Simulation summary

Co6BGe2 [No. 189]
functional: hybrid DFT (HSE06)
largest spin moment on one atom: 1.520 μB

barium yttrium nickel oxide BaY2NiO5 [No. 71], (100) face, film 3.7 angstroms in thickness
functional: DFT (r2SCAN)
remark: not the ground state
largest spin moment on one atom: 1.601 μB

(101)-oriented K2MnCl4Br2 surface [No. 139], film 11.3 angstroms in thickness
functional: DFT (r2SCAN)
largest spin moment on one atom: 3.068 μB

NdP [Fm-3m]
functional: hybrid DFT (HSE06)
remark: doubtful
largest spin moment on one atom: 2.850 μB
experiment: ordered moment = 1.83 μB (for Nd, by neutron diffraction, on a powder)

TiIr2RhAl4 intermetallic [No. 166], (11-20) face, film 8.5 angstroms in thickness
functional: hybrid DFT (HSE06)
remark: not the ground state; doubtful
largest spin moment on one atom: 0.529 μB

Sr12Cd8GeP15 [No. 8]
functional: DFT (PBEsol)
remark: doubtful
largest spin moment on one atom: 0.019 μB

PbFCl-type CeOCl [P4/nmm], (100) surface, 4.0 Å film
functional: HSE03
largest spin moment on one atom: 0.977 μB

HfZr2S4Se2 [P-3m1], neutral Se vacancy, 63-atom cell
functional: r2SCAN+D3(BJ)
largest spin moment on one atom: 0.214 μB